According to optB86b-vdW, Ti3Rh2NiGaAl2 [#38] (remark: doubtful: it includes the strain energy of another functional's geometry) has an enthalpy of formation of -0.72 eV/atom.

At the r2SCAN+SOC level, In3SbTe2 [#71] (remark: doubtful: it includes the strain energy of another functional's geometry) shows an enthalpy of formation of -0.31 eV/atom.

According to r2SCAN meta-GGA, Al3B3N3SbP2 [#157] has an enthalpy of formation of -0.69 eV/atom.

At the r2SCAN-L level, Sn2BiSbSeS4 [#8] (remark: doubtful: it includes the strain energy of another functional's geometry) shows an enthalpy of formation of -0.36 eV/atom.

At the DFT-LDA level, CsRbTlBi [Imm2] (remark: doubtful: it includes the strain energy of another functional's geometry) shows an enthalpy of formation of -0.34 eV/atom.

According to MACE-MPA-0 (machine-learned potential), HgZn2STeSe [#8] has an enthalpy of formation of -0.45 eV/atom.

According to r2SCAN+SOC, Sr2Cu3Ga4Ge [P-4m2] (remark: doubtful: it includes the strain energy of another functional's geometry) has an enthalpy of formation of -0.35 eV/atom.

According to r2SCAN meta-GGA, Cs4CdHgTe4 [I222] has an enthalpy of formation of -1.03 eV/atom.

At the MS2 level, Cu2CdSiSe2Te2 [#42] (remark: doubtful: it includes the strain energy of another functional's geometry) shows an enthalpy of formation of -0.20 eV/atom.

At the MACE-MPA-0 (machine-learned potential) level, SrRh2Ga2 [P4/nmm] shows an enthalpy of formation of -0.68 eV/atom.

According to r2SCAN+D4, KNaZnO2 [#15] has an enthalpy of formation of -1.54 eV/atom.

According to HSE06 hybrid DFT, La2AsSe [I41/amd] (remark: doubtful: it includes the strain energy of another functional's geometry) has an enthalpy of formation of -2.07 eV/atom.

At the r2SCAN+rVV10 level, Zr2N2Se [#194] shows an enthalpy of formation of -1.95 eV/atom.

At the MS-B86bl level, CoPt5 [#189] (remark: doubtful: it includes the strain energy of another functional's geometry) shows an enthalpy of formation of 0.02 eV/atom.

According to TPSS, Al5PAsSb3 [#160] (remark: doubtful: it includes the strain energy of another functional's geometry) has an enthalpy of formation of -0.24 eV/atom.

At the LAK level, BaSrSn3O8 [#8] shows an enthalpy of formation of -2.42 eV/atom.

At the SCAN+rVV10 level, Sc2Pd2Pt2Zn3 [Cm] (remark: doubtful: it includes the strain energy of another functional's geometry) shows an enthalpy of formation of -0.89 eV/atom.

At the r2SCAN+rVV10 level, La3MnAlS7 [#173] (remark: not the ground state; doubtful: it includes the strain energy of another functional's geometry) shows an enthalpy of formation of -2.15 eV/atom.

At the DFT (PBEsol) level, LaYBiTe [#160] shows an enthalpy of formation of -1.27 eV/atom.

At the DFT (PBEsol) level, TaW5Au2 [#115] shows an enthalpy of formation of 0.23 eV/atom.

According to HSE06 hybrid DFT, RuCo2Ni2Si10 [I4/mmm] has an enthalpy of formation of -0.38 eV/atom.

At the PET-OMat-S (machine-learned potential) level, WCr [#221] shows an enthalpy of formation of 0.03 eV/atom.

At the r2SCAN+D4 level, gamma-InSe [#160] shows an enthalpy of formation of -0.67 eV/atom. Experimentally, it has a formation enthalpy of -118 kJ/mol (at 298 K).

According to r2SCAN meta-GGA, U2Ir2Ga [#127] (remark: doubtful: it includes the strain energy of another functional's geometry) has an enthalpy of formation of -0.62 eV/atom.